DFT results

Formula; Symmetry; Case; Functional; Remark; Result; experiment
UZnGa; P63/mmc, hexagonal; -; GGA-PBEsol; without LO-TO splitting; ω_max(Γ) 192 cm⁻¹; -
CsH; Pm-3m, cubic; +3% (111) biaxial strain; GGA-PBEsol; without LO-TO splitting; ω_max(Γ) 411 cm⁻¹; -
CrMn2Ir; Fm-3m, cubic; -; GGA-PBEsol; doubtful; lowest Γ-point phonon frequency excluding acoustic modes (imaginary reported as negative) 208.7 cm⁻¹; -
CoRh; P-3m1; -; PBEsol+DMFT; -; "largest screened d-shell local moment in the paramagnetic phase 0.985 Bohr magnetons; largest equal-time local magnetic moment of any d shell 1.722 Bohr magnetons; mass enhancement factor 2.263"; -
Fe7Ni9; I4/mmm, tetragonal; -; PBEsol+DMFT; not the ground state; "largest screened d-shell local moment in the paramagnetic phase 2.375 Bohr magnetons; largest equal-time local magnetic moment of any d shell 2.652 Bohr magnetons"; -
Y2BiS; Fd-3m, cubic; -; GGA-PBEsol; -; DOS within ~0.4 eV of E_F 0.371 states/eV per atom; -
TiNb2CrN4; R3m, rhombohedral; -; GGA-PBEsol; -; "cell length a 3.024 Å; cell length c 29.31 Å; density 7.332 g/cm^3; mean NN distance 2.109 Å"; -
La2Pd4Si4ON; P4/mmm, tetragonal; -; MACE-MPA-0 (machine-learned potential); -; heat of formation -1.2 eV atom⁻¹; -
HfZrV6Ge4; Amm2, orthorhombic; +1.2% (001) biaxial strain; r²SCAN+D3(BJ); doubtful: the average over energy may be far from the value at the Fermi level itself, and can even change the other way; DOS within ~0.4 eV of E_F 0.505 states/eV per atom; -
SrMgO4; C2, monoclinic; under biaxial strain of +1.5% in the (100) plane, other dimensions fixed; GGA-PBEsol; -; electron effective mass 1.27 m_0; -
PuGe3; Pm-3m; -; mBEEF; not the ground state; magnetic moment per atom 0.0 μ_B/atom; -
La2Ag2ZnCd; P-3m1, trigonal; -; HSE; doubtful: it includes the strain energy of another functional's geometry; heat of formation -0.3 eV atom⁻¹; -
CuZn2GaTe4; I-42m, tetragonal; -; GGA-PBEsol; -; heat of formation -0.3 eV atom⁻¹; -
BaAu2P4; Fddd; at 4 GPa; HSE; -; volume 21 Å^3/atom; BaAu2P4 (Fddd) at ambient pressure: volume 22.54 Å³/atom (293 K, diffraction)
double perovskite K2LiAlH6; -; -; HSE; -; electron effective mass 0.46 m_0; -
TaHfC2; C2/m, monoclinic; -; r²SCAN; -; volume 12 Å^3/atom; -
Cd2Sn2STe3; P4mm, tetragonal; -; DFT-LDA; doubtful: it includes the strain energy of another functional's geometry; heat of formation -0.3 eV atom⁻¹; -
ZrSn2S4Se2; C2/m; -; r²SCAN+rVV10; -; "cell length a 19.31 Å; unit-cell parameter b 3.711 Å; cell length c 6.072 Å; density 4.695 g/cm^3; mean NN distance 2.605 Å; lattice angle β of the conventional cell 91.39 degrees"; -
TiTa2VS8; P2/m, monoclinic; -; rVV10; -; volume 20 Å^3/atom; -
La2Mo2C3; C2/m, monoclinic; -; SCAN; doubtful: it includes the strain energy of another functional's geometry; heat of formation -0.3 eV atom⁻¹; -
Fe3GaGe2; P6/mmm; -; DFT-LDA; doubtful: it includes the strain energy of another functional's geometry; heat of formation -0.2 eV atom⁻¹; -
Na3PO4; Pnma, orthorhombic; -; MACE-MPA-0 (machine-learned potential); -; volume 14 Å^3/atom; -
L10 NbIr; -; -2.4% (100) biaxial strain; PBEsol+DMFT; -; computed bandgap energy 0.0 eV; unstrained NbIr (phase not stated): band gap 0 eV (a metal, no gap)
AlGaO3; C2/c, monoclinic; +1.6% (001) biaxial strain; HSE; -; computed lowest direct band-gap energy E_dir 4.912 eV; AlGaO3 (alloy, R-3c): band gap 6.45 eV (film, XPS energy-loss onset)
MgAl2Se4; P-42m, tetragonal; P222 site ordering; GGA-PBEsol; -; total-energy difference E − E(ordered P-42m) 0.000 meV per atom; -
BaAuNiF6; C2, monoclinic; -; r²SCAN; doubtful: it includes the strain energy of another functional's geometry; heat of formation -2.4 eV atom⁻¹; -
Hf2S; P63/mmc, hexagonal; ε = -2.4% along [1-100], all other strain components zero; r²SCAN; -; "elastic strain energy 7.822 meV per atom; uniaxial stress σ (positive in tension) -5.450 GPa"; -
Sn8SiC7; P3m1, trigonal; pressurized to 2 GPa; r²SCAN+rVV10; -; DOS within ~0.4 eV of E_F 0.248 states/eV per atom; -
ZrSnSSe3; -; sheet; HSE; -; computed lowest direct band-gap energy E_dir 1.268 eV; -
W2Mo2S2Te5Se; Cm, monoclinic; +3% (001) biaxial strain; HSE06+D3; -; computed bandgap energy 0.9 eV; -
TiGeO4; I-4; -0.75% biaxial strain in the (001) plane; revTPSS; -; computed bandgap energy 4.5 eV; -
Co2PtPd8; C2/m, monoclinic; -; MACE-MPA-0 (machine-learned potential); -; bulk elastic modulus 173 GPa; -